Calculated properties

Crystal & Symmetry & measured & Theory & Remark & Calculated Eg [eV] \\
\hline
2H-WSeS & - & WSeS (P3m1): optical gap 1.84 eV (film, 1 layer, photoluminescence band centre) & HSE06 hybrid DFT & - & 1.46 \\
K2Li3MnO4 & P4_2/nnm, #134 & - & r2SCAN+U & - & 1.69 \\
ZrGeSi & I41/amd & - & r2SCAN meta-GGA & - & 0.00 \\
NdBO3 & Pnma & - & r2SCAN meta-GGA & 4f levels left out & 5.25 \\
SrSiN2 & P2_1/c, #14 & band gap 4.2 eV (powder, diffuse reflectance) & r2SCAN+rVV10 & - & 3.33 \\
SnGe2S3 & Pmn2_1, #31 & - & r2SCAN+rVV10 & - & 0.97 \\
InAlO3 & R32, #155 & - & G0W0 with spin-orbit coupling & - & 4.99 \\
Ba2NdTaO6 & C2/m & - & HSE06 hybrid DFT & 4f levels left out & 5.04 \\
Sc6W3Sn2C6 & P-31m & - & r2SCAN meta-GGA & - & 0.00 \\
Mg5Cd3Hf4O16 & C2, #5 & - & HSE06 hybrid DFT & - & 4.82 \\
Fr2HgO2 & I4/mmm, #139 & - & HSE06 hybrid DFT & - & 3.13 \\
Ga2SiSe & I-42d, #122 & - & HSE06 hybrid DFT & - & 1.74 \\
InAlSiO5 & Pnma, #62 & - & HSE06 hybrid DFT & - & 4.76 \\
KBa5BiZn3Ge5O21 & P2, #3 & - & r2SCAN meta-GGA & - & 1.46 \\
YTa3N6 & P2_1/m, #11 & - & HSE06 hybrid DFT & - & 0.97 \\
BiScO3 & R3c, #161 & - & HSE06 with spin-orbit coupling & - & 3.83 \\
Ag23InBAs7S32 & Cm, #8 & - & r2SCANh & - & 1.14 \\
CuCoS2 & I-42d, #122 & - & r2SCAN meta-GGA & - & 0.00 \\
Y2AuAlO5 & P31m, #157 & - & HSE06 hybrid DFT & - & 3.78 \\
LiZn2InSeS3 & P2/m, #10 & - & HSE06 hybrid DFT & - & 2.56 \\
CsIn9As8Te2 & I-4m2, #119 & - & HSE06 hybrid DFT & - & 0.48 \\
TmBiS3 & P213 & - & HSE06 hybrid DFT & 4f levels left out & 2.72 \\
CdZn7P16 & Pc, #7 & - & HSE06 hybrid DFT & - & 2.02 \\
Zr2Se & P4/nmm, #129 & - & r2SCAN meta-GGA & - & 0.00 \\
Ba2Ga6Sn9Sb2 & F-43m, #216 & - & HSE06 hybrid DFT & - & 0.92 \\
K3TiS3 & Cmce & - & r2SCAN meta-GGA & - & 0.98 \\
CdBe3Se4 & P2_1, #4 & - & HSE06 hybrid DFT & - & 3.73 \\
Rh6InAl4Sn & Amm2, #38 & - & r2SCAN meta-GGA & - & 0.00 \\
Ga3AsS3 & Cm & - & HSE06 hybrid DFT & - & 2.09 \\
Ca5Ni4V6O24 & I4_122, #98 & - & HSE06 hybrid DFT & - & 4.36 \\
MnTiO4 & P-42_1m, #113 & - & r2SCAN+U & - & 1.16 \\
CsTlTe & P21/m & - & r2SCAN meta-GGA & - & 1.78 \\